DFT results

At the DFT (r2SCAN) level, ordered Cd0.6Zn0.4Se0.8Te0.2 (No. 8) (under an applied pressure of 4 GPa) (remark: without LO-TO splitting) shows a highest-frequency Γ mode without LO–TO splitting of 238 cm^-1.
According to DFT (r2SCAN), ordered Sn0.5Ge0.5O2 (No. 119) (-0.8% isotropic strain within the (001) plane) has a total energy per atom referenced to zero strain of 1.456 meV/atom and a ⟨σ_∥⟩ (tension positive) of -2.208 GPa.
At the HISS+SOC level, SnTe4Tl2Zn2 (No. 12) shows a calculated band gap of 0.85 eV.
At the hybrid DFT (HSE06) level, Zn2SnSiO6 (R3) (+1.2% biaxial strain in the (11-20) plane) shows a calculated band gap of 3.85 eV.
At the WC level, AgAuMg6 (No. 139) shows an electronic DOS in a window of about ±0.2 eV centered on the Fermi energy of 0.321 states/eV per atom.
At the hybrid DFT (HSE06) level, Ta (Im-3m) shows a calculated band gap of 0.00 eV. In the lab, it shows a band gap of 0 eV (a metal, no gap).
According to PET-OMAD-S (machine-learned potential), Ag2LiRhH6 (Fm-3m) has a formation energy of -0.03 eV/atom.
At the hybrid DFT (HSE06) level, ilmenite LiNbO3 (+1% isotropic strain within the (11-20) plane) (remark: without LO-TO splitting) shows a highest-frequency Γ mode without LO–TO splitting of 808 cm^-1. Experimentally, unstrained LiNbO3 (R-3) has a highest zone-centre phonon of 738 cm⁻¹ (powder, Raman scattering).